We ran PBE on Ho8Nd4Co5Bi [Immm] and found that its volume is 25 Å³/atom. When Hg2ZnTe3 [Imm2] is calculated with LDA, the frequency of the lowest Γ-point optical mode (negative values denote imaginary frequencies) is 25.01 cm⁻¹. We ran PBE+U on calcium ferrite (CaFe2O4) and found that its volume is 11 Å³/atom. We ran CHGNet 0.3.0+D3(BJ) (machine-learned potential) on antifluorite Li2S (biaxial ε∥ = +2%, (001) plane) and found that its volume is 14 Å³/atom. Experiment gives unstrained Li2S (Fm-3m) a volume of 15.62 Å³/atom (diffraction).